Computed values

LiZn3InS5 in C2 by r²SCAN+rVV10 → ρ 3.88 g cm⁻³, decomposition energy (negative if stable) 21 meV/atom, cohesive energy per atom 3.48 eV/atom
CuIrO2 in P63/mmc by r²SCAN+U → ρ 9.74 g cm⁻³, decomposition energy (negative if stable) 157 meV/atom
Sc4N3Br in P6_3/mmc by r²SCAN+rVV10 → ρ 4.65 g cm⁻³, decomposition energy (negative if stable) 99 meV/atom, cohesive energy per atom 6.03 eV/atom, electronic density of states at the Fermi level N(E_F) 0.44 per eV per atom
layered Li2MnO3 by r²SCAN+U → calculated bandgap 2.94 eV [experimental value: optical gap 2.03 eV (roughly, at an unstated temperature, from the optical absorption edge)]